First-principles data

With GGA-PBEsol, we obtain for InN [F-43m] a K0 of 137 GPa. When InN (wurtzite, P63mc) is measured, the bulk modulus is 125.5 GPa (fitted with unusually high pressure derivative 12.7, angle-dispersive X-ray diffraction).
Calculations on ordered BaCuP0.5Sb0.5 [#187] (ε_biax = +2% in the (0001) plane, all other strains zero) with GGA-PBEsol yield an average of the two in-plane principal stresses (tension taken as positive) of 2.594 GPa.
With GLLB-SC, we obtain for MgHg2BeS4 [#156] a conduction-band effective mass of 0.21 m₀.
With PET-OMAD-S (machine-learned potential), we obtain for Ga2AlAs3 [I-4m2] an elastic Debye temperature θD of 324.6 K.
Calculations on Ag2CuSn [#187] with DFT-LDA yield an enthalpy of formation of 0.21 eV/atom.
With RPBE, we obtain for LaNi2SnSi [#107] (remark: doubtful: it includes the strain energy of another functional's geometry) an enthalpy of formation of -0.54 eV/atom.
Calculations on hexagonal diamond elemental silicon [#194] with GGA-PBEsol (remark: without LO-TO splitting) yield a maximum zone-center phonon frequency (no LO-TO splitting) of 504 1/cm. As measured, it has a highest zone-centre phonon of 516 cm⁻¹ (4-layer polytype, powder, Raman at room temperature).
Calculations on Sn3GeO8 [R-3] with GGA-PBEsol yield a V/N of 11.0 Å³/atom.
Calculations on BaHgF4 [#166] with GGA-PBEsol (remark: doubtful) yield a unit-cell edge length c of 19.99 Å.
Calculations on BaPbHf2O6 [#123] (at p = 5 GPa) with revPBE yield a conduction-band effective mass of 0.84 m₀.
Calculations on Sr2Ca2As2O [#35] (+2% isotropic strain within the (100) plane) with PET-OMAD-S (machine-learned potential) yield a strain energy per atom of 6.476 meV per atom and an average of the two in-plane principal stresses (tension taken as positive) of 2.051 GPa.
With GGA-PBE, we obtain for WC-type niobium(III) nitride (ε_biax = +1% in the (0001) plane, all other strains zero) a minimum optical phonon frequency ω_min at the Γ point (imaginary modes negative) of 488.9 1/cm.
With rSCAN, we obtain for BiCu2PS2 [#139] (remark: doubtful: it includes the strain energy of another functional's geometry) an enthalpy of formation of -0.01 eV/atom.
Calculations on CsMgF3 [Pm-3m] with r²SCAN yield a Voigt–Reuss–Hill shear modulus of 43.72 GPa, a Young's modulus (Voigt–Reuss–Hill average) of 109.7 GPa, a stiffness matrix element C11 of 114.2 GPa, a stiffness matrix element C12 of 54.50 GPa and a stiffness matrix element C44 of 56.47 GPa.
Calculations on ordered Cd0.2Zn0.8O [#119] with GGA-PBEsol yield a calculated energy band gap of 0.24 eV.
With PBE+D3, we obtain for ordered In0.75Ga0.25P [#215] a directionally averaged hole effective mass (harmonic mean) of 0.153 m₀.
With GGA-PBEsol, we obtain for Sn3Ge2Si [#8] (uniaxially strained by -1.2% along [100]) a D(E) averaged from about 0.2 eV below to about 0.2 eV above EF of 0.070 states/eV per atom, a strain energy per atom of 1.282 meV per atom and an axial stress under uniaxial loading (tensile positive) of -1.174 GPa.
Calculations on ZrTaGe2 [#25] (at p = 10 GPa) with MS2 yield a D(E) averaged from about 0.2 eV below to about 0.2 eV above EF of 0.427 states/eV per atom.
Calculations on TaNbMo2Co8 [P3m1] with GGA-PBE yield a D(E) averaged from about 0.4 eV below to about 0.4 eV above EF of 1.456 states/eV per atom, a degree of spin polarisation around EF of -7.26 % and a maximum local spin moment of 0.624 μB.
Calculations on SnSrTi2O6 [Fm-3m] with GGA-PBEsol yield a V/N of 11.9 Å³/atom.
Calculations on RuIrCuNi [#99] with GGA-PBEsol yield an in-plane ρλ product of 6.898 10⁻¹⁶ Ω m² and a bulk resistivity × MFP, c direction of 15.21 10⁻¹⁶ Ω m².
With DFT-LDA, we obtain for CsCl-type cobalt monoaluminide a V/N of 10.9 Å³/atom.
With GGA-PBEsol, we obtain for cubic lead hafnium oxide a polycrystalline Poisson's ratio ν (Hill average) of 0.281, a longitudinal sound speed in the polycrystalline material of 5.418 km s⁻¹, a polycrystalline transverse sound velocity of 2.988 km s⁻¹ and an elastic Debye temperature θD of 412.7 K.
With GGA-PBE, we obtain for ZnSiP2 [Pmn21] a V/N of 19.5 Å³/atom.